Crystal & Symmetry & System & Theory & Remark & Result & lab value \\
\hline
Si2CGe & R3m & neutral Ge vacancy (site 2 of 2), 32-atom cell & GGA-PBEsol & doubtful: the average over energy may be far from the value at the Fermi level itself, and can even change the other way & density of states N(E) averaged over approximately E$_F$ ± 0.4 eV 0.183 states/eV per atom & - \\
Pb$_6$S$_5$Se & No. 10 & - & GGA-PBEsol & - & computed band gap E$_g$ 0.3 eV & - \\
wurtzite ZnTe & P63mc & (11-20) surface, 8.6 Å film & AM05 & - & computed band gap E$_g$ 2.1 eV & ZnTe (P63mc): optical gap 3.13 eV (nanostructure, 1.5 nm, (11-20) face, UV-Vis absorption) \\
HfCs$_2$S$_3$ & No. 11 & (010) face, 7.7 Å film & GGA-PBE & - & valence band maximum below the vacuum level 4.3 eV & - \\
Zn2HfSnO6 & P21/c & (010) surface, 8.0 Å film & GGA-PBEsol & - & avg. NN distance r$_{NN}$ 1.956 Å; film thickness (nucleus to nucleus) 7.595 Å; smallest interatomic separation 1.886 Å & - \\
ZnCdLaDy & No. 216 & - & LDA & - & atomic volume 25 A^3/atom & - \\
PdCoGe$_2$ & No. 4 & (100) face, 14.3 Å film & GGA-PBEsol & - & avg. NN distance r$_{NN}$ 2.377 Å; film thickness (nucleus to nucleus) 13.44 Å; smallest interatomic separation 2.270 Å & - \\
tungsten(IV) telluride & - & atomically thin sheet & GGA-PBE & - & valence band maximum below the vacuum level 4.7 eV & - \\
ditantalum pentoxide & No. 65 & - & HSE06@PBE & - & computed minimum direct band gap 4.561 eV & Ta2O5 (Amm2): band gap 4.0 eV (powder, diffuse reflectance) \\
Fe2SnSi & P-6m2 & - & WC & doubtful: it includes the strain energy of another functional's geometry & formation energy -0.2 eV per atom & - \\
NbTa$_2$Ge$_6$ & No. 21 & - & GGA-PBEsol & - & mean nearest-neighbour (NN) distance of niobium for a coordination number of 10 2.777 Å & - \\
lanthanum hexaboride & No. 221 & (111) face, 9.5 Å film & PET-OMAD-S (machine-learned potential) & - & surface energy γ 1.5 J/m^2 & - \\
Sn$_2$Si$_3$Ge$_5$ & No. 119 & substitutional Sb impurity at the Si site (site 2 of 2), 1 in 9 & LDA & doubtful: it includes the strain energy of another functional's geometry & substitution energy E$_{sub}$ 0.7 eV & - \\
SiSn & No. 38 & (010) face, 16.9 Å film, hydrogen-capped & HSE06@PBE & - & valence band maximum below the vacuum level 4.8 eV & - \\
CuCo$_3$ & No. 221 & (111) face, 6.1 Å film & GGA-PBE & - & avg. NN distance r$_{NN}$ 2.460 Å; film thickness (nucleus to nucleus) 4.213 Å; smallest interatomic separation 2.446 Å & - \\
Pt$_4$ScCa & No. 216 & neutral Pt antisite on the Sc site, 24-atom cell, from the pure elements & r2SCAN+rVV10 & doubtful: it includes the strain energy of another functional's geometry & defect formation enthalpy ΔH$_f$ 2.6 eV & - \\